Calculated properties

InSiS3 [P-31m, trigonal], (0001) biaxial strain, ε = -0.5% by PET-MAD-S 1.6+D3(BJ) (machine-learned potential) → V/N 21.4 Å³/atom
ordered Hf0.75Zr0.25Cl2 [R3m, rhombohedral] by PET-OMat-S+D3(BJ) (machine-learned potential) → V/N 20.7 Å³/atom
RbHgBiCl6 [P312, trigonal] by DFT-r2SCAN → V/N 34.1 Å³/atom
CaPb2SnTe4 [P4/mmm] by r2SCAN+rVV10 → V/N 33.2 Å³/atom
Mg2OS [Pmmn, orthorhombic] by r2SCAN+rVV10 → V/N 13.7 Å³/atom
SrPd2In [P63/mmc, hexagonal], uniaxial [11-20] strain of -0.5% by PET-OMat-S (machine-learned potential) → V/N 24.1 Å³/atom
HfPdCuSi2 [I-4m2, tetragonal] by LAK → V/N 15.2 Å³/atom
gallium telluride (GaTe) [R-3m, rhombohedral] by r2SCAN+D3(BJ) → V/N 30.4 Å³/atom; vs measured: GaTe (C2/m): volume = 29.94 Å³/atom (diffraction)
V3Te [Pm-3n, cubic] by PET-OMAD-S (machine-learned potential) → V/N 14.3 Å³/atom
TiAu5 [Cmmm, orthorhombic] by DFT-r2SCAN → V/N 17.3 Å³/atom
Rb2MgI4 [I4/mmm, tetragonal] by LAK → V/N 44.2 Å³/atom
Tl2GaAl2N5 [I-4m2, tetragonal] by TM → V/N 13.1 Å³/atom
Ca2YS3 [P-3m1, trigonal], uniaxial [0001] strain of -3% by r2SCAN+D3(BJ) → V/N 21.6 Å³/atom
silicon diselenide (SiSe2) [Ibam, orthorhombic] by HISS → V/N 29.2 Å³/atom
ZrNbV2Ge2 [P4mm, tetragonal] by PET-OMAD-S (machine-learned potential) → V/N 15.7 Å³/atom
SnPbGe2 [Pmc21, orthorhombic] by DFT-HSE06 → V/N 30.2 Å³/atom
ScGe2SbSe4S [Cm] by PET-OMat-S (machine-learned potential) → V/N 25.3 Å³/atom
cubic VFeSb, uniaxial [001] strain of +0.5% by DFT-r2SCAN → V/N 15.9 Å³/atom
In2Al2PAs3 [Fmm2, orthorhombic] by DFT-r2SCAN → V/N 24.8 Å³/atom
Sr2ThLi2Te5 [C2/m, monoclinic] by r2SCAN+SOC → V/N 32.8 Å³/atom
Ni3Bi [Fmmm, orthorhombic] by vdW-DF3-opt2 → V/N 13.7 Å³/atom
BaPbS2 [Pm, monoclinic] by PET-MAD-S 1.6 (machine-learned potential) → V/N 30.9 Å³/atom
delafossite AgInO2 [R-3m], -2% uniaxial strain along [11-20] by DFT-PBEsol → V/N 14.5 Å³/atom; vs measured: unstrained AgInO2 (R-3m): volume = 14.63 Å³/atom (diffraction)
ScPt2Zn [I4/mmm, tetragonal] by DFT (LDA) → V/N 14.9 Å³/atom